DFT (PBEsol) gives Zr at the Sc position (Zr_Sc) in trigonal YScInN3 (P3m1, no. 156) (1 out of 4) a calculated max. energy gap near EF of 0.923 eV and a calculated ε(lowest unoccupied) − ε(highest occupied) of 0.000 eV.
GLLB-SC predicts that trigonal C2Si (P3m1, no. 156) (biaxially strained by -1.2% in the (0001) plane ({111} in cubic notation)) has a calculated max. energy gap near EF of 2.132 eV and a calculated ε(lowest unoccupied) − ε(highest occupied) of 2.132 eV.
DFT (PBE) predicts that a (0 1 0) slab of monoclinic ScGaAl2N4 (Cm, no. 8) (film thickness 4.9 Å) has an electron affinity χ of 3.13 eV.
DFT (r2SCAN) gives a free-standing 2D crystal of 1T-titanium(IV) selenide (2 ML) a work function Φ of 5.48 eV.
DFT (PBE) gives monoclinic CuTe2Br (P2_1/c, no. 14) a calculated VBM–CBM gap of 0.73 eV. In experiments on it, the optical gap is 1.2 eV (single crystal, 298 K, spectral reflectance).
DFT (r2SCAN) predicts that neutral antisite Ag on the Ta sublattice (Ag_Ta) in orthorhombic AgTaS3 (Cmcm, no. 63) (supercell size: 30 atoms) has a density of states within about 0.4 eV of the Fermi energy of 0.201 states/eV per atom.
PBE+D3 predicts that monoclinic In6Se5S (Cm, no. 8) (remark: doubtful: it includes the strain energy of another functional's geometry) has a heat of formation of -0.55 eV per atom.
DFT (r2SCAN) predicts that B33 ZrNi has a volume per atom of 16.5 Å³/atom. Experiment gives ZrNi (Cmcm) a volume of 16.65 Å³/atom (diffraction).